Simulation summary

dicobalt phosphide (Fm-3m), +0.75% equibiaxial strain in (001) | PBEsol | computed E_g: 0.00 eV
CdZnSeTe (P3m1), (0001) biaxial strain, ε_∥ = +1%, ε_⊥ = 0 | Stillinger-Weber (force field) | E(ε) − E(0): 2.125 meV atom⁻¹ | avg. in-plane stress (+ = tension): 1.199 GPa
aluminum niobate (Cmmm), ε_[001] = +3%, uniaxial | LDA | cell length a: 6.316 Å | unit-cell parameter b: 6.350 Å | unit cell dimension c: 3.050 Å | mass density: 4.992 g/cc | average nearest-neighbour interatomic distance: 1.921 Å | shortest bond length from Nb to its first coordination sphere: 1.946 Å
Li2Zn2GaSb (R3m) | LDA | DOS within ~0.2 eV of E_F: 0.277 states/eV per atom
33R-silicon carbide | GFN1-xTB (tight binding) | hole conductivity effective mass (directional harmonic mean): 0.921 m_0; vs experiment: SiC (4H, P63mc): hole mass = 1 m_e (density-of-states)
IrRu2Co (P-6m2) | PBEsol | ΔE_f: 0.07 eV atom⁻¹
Ba4AlFeNb2O12 (Amm2), +3% uniaxial strain along [010] | PBEsol+U | net magnetic moment μ: 0.25 μB per atom
Ga3P2As (P3m1) | LDA | mean atomic volume: 20.5 Å3/atom
CoCu2 (P-3m1) | PBE | ΔE_f: 0.10 eV atom⁻¹
PbSnPCl (R3m) | revTPSS | DOS within ~0.2 eV of E_F: 0.079 states/eV per atom
AgInV2O6 (P4/mmm) | PBE (remark: doubtful) | maximum spin magnetic moment on a single atom: 0.409 Bohr magnetons
In5NP3As (P1), chemically ordered, P1 | PBE+D3(BJ) | configurational energy (Cm ordering taken as zero): -0.570 meV atom⁻¹
FeRe2CSn (P4/mmm) | revTPSS (remark: not the ground state) | net magnetic moment μ: 0.29 μB per atom
tetragonal titanium hydride | LDA | DOS within ~0.2 eV of E_F: 0.440 states/eV per atom
AgAuReCl6 (R3) | rSCAN | maximum spin magnetic moment on a single atom: 2.219 Bohr magnetons
Ti2RhGa (Pmmm) | PET-OMat-S (machine-learned potential) | ΔE_f: -0.59 eV atom⁻¹
wurtzite indium antimonide, +1% equibiaxial strain in (0001) | r2SCAN | mean atomic volume: 35.8 Å3/atom; vs experiment: unstrained InSb (F-43m): volume = 34.12 Å³/atom (diffraction)
Al2B2N3As (R3m) | LDA | DOS within ~0.2 eV of E_F: 0.095 states/eV per atom
GaAlP2 (Pmc2_1), ε_[001] = +2.4%, uniaxial | SevenNet-l3i5 (machine-learned potential) | mean atomic volume: 21.2 Å3/atom
PtNi2CoAl2 (P4mm) | PET-OMat-S (machine-learned potential) | G_VRH: 52.20 GPa | Young's modulus (Voigt–Reuss–Hill average): 142.2 GPa | C11: 212.8 GPa | C12: 134.5 GPa | C13: 167.4 GPa | C33: 180.4 GPa
Sn2GeSi (Pmm2), -2.25% [100] uniaxial strain, lateral dimensions fixed | SevenNet-0 (machine-learned potential) (remark: doubtful: it relaxed to a cell whose proportions differ from the given one's by over 8%) | E(ε) − E(0): 2.269 meV atom⁻¹ | uniaxial stress (tension positive): -1.186 GPa
TiTaC (R3m) | r2SCAN | computed E_g: 0.00 eV
Li4VCO6 (C2) | r2SCAN+rVV10 (remark: doubtful) | electron band mass: 9.20 m_0
CdZn3S2Te2 (P-4m2), +1.6% equibiaxial strain in (001) | PBE+D3 | hole conductivity effective mass (directional harmonic mean): 0.238 m_0 | E(ε) − E(0): 2.247 meV atom⁻¹ | avg. in-plane stress (+ = tension): 0.921 GPa